DFT results

HfTiI8 (space group P2, no. 3), -1% uniaxial strain parallel to [010] by LDA → calculated smallest direct gap 1.039 eV
ScAlIn2N4 (space group P2/m, no. 10), under biaxial strain of +2% in the (001) plane by HSE06 → calculated smallest direct gap 1.942 eV
GeSi4 (space group R-3m), -1.5% biaxial strain in the (0001) plane by HSE06 → calculated smallest direct gap 2.174 eV
MgGeN2 (space group P3m1, no. 156), (0001) biaxial strain, ε_∥ = +2%, ε_⊥ = 0 by r2SCAN → calculated smallest direct gap 0.338 eV [experimental value: MgGeN2 (Pna21): band gap 4.28 eV (film, optical transmittance)]
hexagonal LaBr3 (space group P63/m), +2.4% biaxial strain in the (0001) plane by vdW-DF2 → calculated smallest direct gap 2.535 eV [experimental value: unstrained LaBr3 (P63/m): band gap 5.9 eV]
Sn3Se5S, 2D sheet, strained +1% along both in-plane axes by HSE06@PBE → calculated smallest direct gap 1.908 eV
2H-WTe2 by rev-vdW-DF2 → calculated smallest direct gap 1.004 eV
Ca2MgZn3O6 (space group R3, no. 146) by PBE+D3(BJ) → calculated smallest direct gap 1.718 eV
Ga2AlP2As (space group P3m1, no. 156) by GW (G0W0 from PBE) → calculated smallest direct gap 2.207 eV
BCT-ZnO by GW (G0W0 from PBE) → calculated smallest direct gap 1.889 eV [experimental value: ZnO (P63mc): band gap 3.2 eV (bulk)]
GeSiS2Se2 (space group C2), -0.5% uniaxial strain along [001] by LDA → calculated smallest direct gap 1.581 eV
In6P5As (space group Pm, no. 6), under biaxial strain of +3% in the (001) plane by HSE06 (remark: doubtful: the step to a band edge, which was taken from another method's bands, may not hold here) → calculated smallest direct gap 0.851 eV
InAlAsSb (space group R3m, no. 160), under biaxial strain of -1.2% in the (0001) plane by PBE0 → calculated smallest direct gap 1.134 eV
ZrO2 (space group C2/m, no. 12) by PBE → calculated smallest direct gap 4.568 eV [experimental value: ZrO2 (monoclinic, P21/c): smallest direct gap 5.3 eV (electron energy loss spectroscopy)]
CuSbOSe (space group R3m, no. 160), at 8 gigapascals by PBE+D4 → calculated smallest direct gap 1.010 eV
WMo3S7Se (space group P3m1), -1% biaxial strain in the (0001) plane by vdW-DF-C09 → calculated smallest direct gap 1.410 eV